Task: estimate the DFT (PBEsol) result for PbCuOS [Pmmm].
Answer: volume per atom 17.5 A^3/atom

Task: estimate the PET-OMAD-S (machine-learned potential) result for the tungsten chromium oxide W$_2$CrO$_9$ [P$\bar{3}$m1, no. 164].
Answer: volume per atom 13.0 A^3/atom

Task: estimate the PET-OMAD-S (machine-learned potential) result for Ga2Al2PAs3 [P-4m2].
Answer: volume per atom 22.2 A^3/atom

Task: estimate the DFT-LDA result for Cd$_3$SeTe$_2$ [C222, no. 21].
Answer: volume per atom 27.2 A^3/atom

Q: What does PET-OMat-S (machine-learned potential) give for Y$_2$Al$_5$BN$_8$ [P3m1, no. 156] (P = 9 GPa)?
A: The volume per atom is 11.2 A^3/atom.

Experimentally, ZrCd3 (P4/mmm) has a volume of 20.99 Å³/atom (diffraction).
Q: What does PET-MAD-S 1.6 (machine-learned potential) give for ZrCd3 [Pm-3m]?
A: The volume per atom is 21.1 A^3/atom.

Task: estimate the PBE+D3(BJ) result for W$_2$S$_3$Se [Pmm2, no. 25] (-1% axial strain in the [001] direction).
Answer: volume per atom 17.9 A^3/atom

Task: estimate the DFT (PBEsol) result for CrWN2 [P-62m].
Answer: volume per atom 9.2 A^3/atom

Task: estimate the MACE-MPA-0 (machine-learned potential) result for Ca$_2$SbTaO$_6$ [P4/mmm, no. 123].
Answer: volume per atom 14.2 A^3/atom

Task: estimate the DFT (PBEsol) result for Zn3PSb [Pmm2] (+2.4% biaxial strain in the (001) plane).
Answer: volume per atom 21.0 A^3/atom

Task: estimate the DFT (PBE) result for Co$_2$GeSi [P2$_1$, no. 4].
Answer: volume per atom 11.7 A^3/atom

Q: What does r2SCAN meta-GGA give for the magnesium zinc oxide MgZn$_2$O$_3$ [P3m1, no. 156]?
A: The volume per atom is 11.8 A^3/atom.

As measured, BaTiO3 (Pm-3m) at ambient pressure has a volume of 12.86 Å³/atom (diffraction).
Q: What does rigid-ion Morse (force field) give for cubic perovskite barium titanate (P = 2 GPa)?
A: The volume per atom is 12.7 A^3/atom.

Q: What does DFT (PBE) give for HfZr3O8 [C2/c]?
A: The volume per atom is 11.5 A^3/atom.

Measurements on TaC (Fm-3m) find a volume of 11.04 Å³/atom (diffraction).
Q: What does WC give for B1 tantalum carbide?
A: The volume per atom is 11.0 A^3/atom.

Q: What does PBE+D4 give for CdZn4Te5 [I-4m2]?
A: The volume per atom is 29.9 A^3/atom.

Q: What does MACE-MPA-0 (machine-learned potential) give for the Sc-Nb compound ScNb$_2$ [P6$_3$/mmc, no. 194]?
A: The volume per atom is 19.4 A^3/atom.

Q: What does r²SCAN+D3(BJ) give for HfZrTa2Te8 [P2/m] (-1.2% uniaxial strain along [010])?
A: The volume per atom is 28.5 A^3/atom.

Experiment gives unstrained WO3 (P21/c) a volume of 13.22 Å³/atom (diffraction).
Task: estimate the DFT (PBE) result for cubic tungsten trioxide (-2% axial strain in the [110] direction).
Answer: volume per atom 13.7 A^3/atom

Task: estimate the DFT (PBEsol) result for TiSn$_3$S$_4$Se$_4$ [C2/m, no. 12] (-2.4% axial strain in the [001] direction).
Answer: volume per atom 23.6 A^3/atom

Q: What does rev-vdW-DF2 give for the titanium tin sulfide TiSnS$_4$ [P$\bar{6}$m2, no. 187]?
A: The volume per atom is 20.7 A^3/atom.

When Nb2O5 (C2/c) is measured, the volume is 11.91 Å³/atom (diffraction).
Q: What does PBE+D3(BJ) give for Nb2O5 [P21/m]?
A: The volume per atom is 12.8 A^3/atom.

Task: estimate the DFT (PBEsol) result for InGa5PAs5 [P3m1].
Answer: volume per atom 23.2 A^3/atom

Task: estimate the EAM (force field) result for the Cu-Ni compound CuNi [P$\bar{6}$m2, no. 187] (P = 7.5 GPa).
Answer: volume per atom 11.0 A^3/atom

Q: What does PET-OMat-S (machine-learned potential) give for PtPdSi2 [Pmn21] (-2% biaxial strain in the (001) plane)?
A: The volume per atom is 14.9 A^3/atom.

Q: What does DFT-LDA give for Ag2ZnGeS4 [I-4]?
A: The volume per atom is 20.1 A^3/atom.

Task: estimate the SevenNet-l3i5 (machine-learned potential) result for the bismuth lead tin oxide Bi$_2$PbSnO$_6$ [P4/mmm, no. 123].
Answer: volume per atom 15.2 A^3/atom

Task: estimate the rev-vdW-DF2 result for Ga$_2$NP [P$\bar{6}$m2, no. 187].
Answer: volume per atom 20.3 A^3/atom

Task: estimate the DFT (PBEsol) result for the Mo-Rh compound MoRh$_9$ [P$\bar{6}$m2, no. 187].
Answer: volume per atom 13.7 A^3/atom

Q: What does DFT (PBEsol) give for Ga5AlSb6 [P3m1]?
A: The volume per atom is 28.7 A^3/atom.

In the lab, unstrained Ge (Fd-3m) shows a volume of 22.63 Å³/atom (298 K, diffraction).
Q: What does DFT-LDA give for hexagonal-diamond germanium ((0001) plane strained biaxially by +1.2%)?
A: The volume per atom is 22.3 A^3/atom.

Task: estimate the DFT (PBE) result for TaNbV2O10 [Amm2] (+2% biaxial strain in the (001) plane).
Answer: volume per atom 16.3 A^3/atom